[DFT-PBEsol] tetragonal SnTaBa₂O₆ (space group P4/mmm): c44 = 69.76 GPa, VRH Poisson's ratio = 0.250, polycrystalline longitudinal sound velocity = 5.618 km/s, v_t (polycrystal) = 3.243 km/s, elastic Debye temperature θ_D = 439.5 K
[PET-OMat-S (machine-learned potential)] rhombohedral Ga₂Sc₂YN₅ (space group R3m): c44 = 59.69 GPa, VRH Poisson's ratio = 0.346, polycrystalline longitudinal sound velocity = 6.844 km/s, v_t (polycrystal) = 3.320 km/s, elastic Debye temperature θ_D = 492.9 K
[MACE-MPA-0 (machine-learned potential)] rhombohedral Ti₂Si₃C₅ (space group R3m): c44 = 53.86 GPa, VRH Poisson's ratio = 0.312, polycrystalline longitudinal sound velocity = 9.246 km/s, v_t (polycrystal) = 4.834 km/s, elastic Debye temperature θ_D = 710.0 K
[PET-OMat-S (machine-learned potential)] Cd2SSe (space group P3m1): c44 = 14.25 GPa, VRH Poisson's ratio = 0.351, polycrystalline longitudinal sound velocity = 3.749 km/s, v_t (polycrystal) = 1.795 km/s, elastic Debye temperature θ_D = 197.9 K
[PET-OMAD-S (machine-learned potential)] hexagonal TaMg₁₄Ca (space group P6̄m2): c44 = 19.27 GPa
[MACE-MPA-0 (machine-learned potential)] hexagonal Zn₄KPO₃ (space group P6̄m2): c44 = 14.49 GPa
[MACE-MPA-0 (machine-learned potential)] trigonal Zn₃Cd₂Mg₃O₈ (space group P3m1): c44 = 27.86 GPa
[DFT-PBE] ScSb (space group Fm-3m), on the lattice of ScSe: c44 = 17.26 GPa, isotropically averaged Drude plasma energy = 3.700 eV, mean ρ_0 × λ over crystal directions = 28.20 10⁻¹⁶ Ω m², VRH Poisson's ratio = 0.347
[MACE-MPA-0 (machine-learned potential)] ZrSnTe (space group P4/nmm): c44 = 49.83 GPa, VRH Poisson's ratio = 0.264, polycrystalline longitudinal sound velocity = 4.461 km/s, v_t (polycrystal) = 2.525 km/s, elastic Debye temperature θ_D = 288.1 K
[EAM (force field)] trigonal TiCoTa (space group P3m1): c44 = 33.53 GPa, VRH Poisson's ratio = 0.401, polycrystalline longitudinal sound velocity = 4.232 km/s, v_t (polycrystal) = 1.720 km/s, elastic Debye temperature θ_D = 232.2 K
[PET-OMat-S (machine-learned potential)] Pt6Ge2Si (space group P-6): c44 = 54.47 GPa
[GFN1-xTB (tight binding)] hcp copper: c44 = 16.24 GPa, VRH Poisson's ratio = 0.380, polycrystalline longitudinal sound velocity = 3.621 km/s, v_t (polycrystal) = 1.592 km/s, elastic Debye temperature θ_D = 222.0 K; vs experimental value: Cu (Fm-3m): Poisson's ratio 0.35 (298 K), transverse speed of sound 2.27 km/s (approximate); Cu (fcc, Fm-3m): longitudinal speed of sound 4760 m/s, Debye temperature 315 K
[MACE-MPA-0 (machine-learned potential)] tetragonal Sn₄NiCo (space group P4/mmm): c44 = 24.85 GPa, VRH Poisson's ratio = 0.316, polycrystalline longitudinal sound velocity = 3.919 km/s, v_t (polycrystal) = 2.032 km/s, elastic Debye temperature θ_D = 248.6 K
[PET-OMat-S+D3(BJ) (machine-learned potential)] trigonal magnesium bismuthide: c44 = 17.64 GPa, VRH Poisson's ratio = 0.351, polycrystalline longitudinal sound velocity = 3.290 km/s, v_t (polycrystal) = 1.577 km/s, elastic Debye temperature θ_D = 175.4 K; vs experimental value: longitudinal speed of sound 3.12 km/s (polycrystal, resonant ultrasound spectroscopy), transverse speed of sound 1.52 km/s, Debye temperature 175 K (single crystal, calorimetric, T^3 term of low-temperature heat capacity)
[SevenNet-l3i5 (machine-learned potential)] trigonal Al₃P₂As (space group P3m1): c44 = 32.71 GPa
[EAM (force field)] tetragonal Pt₅CoFe₆ (space group P4/mmm): c44 = 88.78 GPa